CaSrTi2O6 (Pmm2, No. 25) / rigid-ion Morse (force field) (remark: doubtful) / volume: 11.7 Å3/atom
α-silicon nitride, -0.75% biaxial strain in the (0001) plane / PET-OMAD-S (machine-learned potential) / volume: 10.4 Å3/atom; vs measured: unstrained Si3N4 (P31c): volume 10.49 Å³/atom (diffraction)
baddeleyite-type titanium dioxide / DFT (r2SCAN) / volume: 9.7 Å3/atom; vs measured: volume 8.68 Å³/atom (diffraction)
MgZn5S6 (P3m1, No. 156) / BLYP+D3 / volume: 20.6 Å3/atom